{"formula": "Rb2AgCl7", "sg": "C2/m, monoclinic", "xc": "PBEsol", "mean atomic volume [Å3/atom]": 29}
{"formula": "HfV2WO10", "sg": "P4, tetragonal", "case": "neutral v_O (next to 1 V), supercell of 28 atoms", "xc": "vdW-DF-cx", "total magnetic moment per cell [Bohr magnetons]": 2, "largest atomic spin magnetic moment [Bohr magnetons]": 0.757}
{"formula": "LiCl", "sg": "P42/mnm", "experiment": "LiCl (Fm-3m): volume 17.00 Å³/atom (diffraction)", "xc": "HSE06", "mean atomic volume [Å3/atom]": 21}
{"formula": "Co3CuS8", "sg": "R-3, rhombohedral", "case": "Ir_Co, 1/6 substitution", "xc": "HISS", "total magnetic moment per cell [Bohr magnetons]": 4, "largest atomic spin magnetic moment [Bohr magnetons]": 1.024}